formula; space group; functional; result; expt.
K2PdP2; Cmcm; r²SCAN; volume 24.6 Å³/atom; volume = 26.05 Å³/atom (diffraction)
LiHgAs₂O₆; No. 148; r2SCAN+rVV10; "density 6.04 g/cm³; energy above competing phases 3 meV/atom; cohesive energy 3.99 eV/atom"; -
Ti3B4; Immm; r2SCAN, from the Fermi surface; mean plasma frequency 4.04 eV; -
Cs2Mg4In2P3; I4/mmm; LDA; calculated band gap 0.00 eV; -
LiMg₂Ga₃; No. 65; r2SCAN, for the best-conducting or the mean polarisation; energy of the lowest plasmon for the best-conducting or the mean polarisation 13.33 eV; -
La₂CoGaO₆; No. 148; r2SCAN+U; "shear modulus 73 GPa; Young's modulus 196 GPa"; -
MgCrO₄; No. 63; r²SCAN; "density 3.22 g/cm³; energy above competing phases -82 meV/atom; cohesive energy 5.04 eV/atom"; -
Ag3I2Cl; R3m; r2SCAN+D4; "holes' least distance to the next band, among the states near their edge 0.00 eV; hole mass in the lightest direction 1.01 mₑ; hole mass in the heaviest direction 20.14 mₑ; holes' distance to the next band at their edge 0.00 eV; mean electron mass within the layers 0.27 mₑ"; -